Br6ClHf2 (space group P-1), (0 0 1)-oriented surface, against: TiO2 by HSE06, with the vacuum from r2SCAN+rVV10 => ionisation energy calculated with HSE06 5.10 eV, depth of the HSE06 conduction band minimum below the vacuum level 3.90 eV
S2Sn (space group Fd-3m), (1 1 1)-oriented surface by HSE06, with the vacuum from r2SCAN+rVV10 => ionisation energy calculated with HSE06 6.71 eV, depth of the HSE06 conduction band edge below the vacuum level at the most stable surface 4.69 eV; vs measured: S2Sn (P-3m1): ionisation energy 6.44 eV (single crystal, 300 K, slight surface contamination, possible band bending, XPS), electron affinity 4.16 eV (single crystal, 300 K, slight surface contamination, possible band bending, XPS and IPES)
CaSnO3 (space group R-3), (0001) surface, against: InP by HSE06, with the vacuum from r2SCAN+rVV10 => ionisation energy calculated with HSE06 5.12 eV, depth of the HSE06 conduction band minimum below the vacuum level 0.28 eV; vs measured: CaSnO3 (Pnma): ionisation energy 8.207 eV (film, 17 nm, in situ UPS)
CuAu-I Ga0.5Al0.5As, (1 0 0)-oriented surface by HSE06, with the vacuum from r2SCAN+rVV10 => ionisation energy calculated with HSE06 5.54 eV, depth of the HSE06 conduction band edge below the vacuum level at the most stable surface 3.57 eV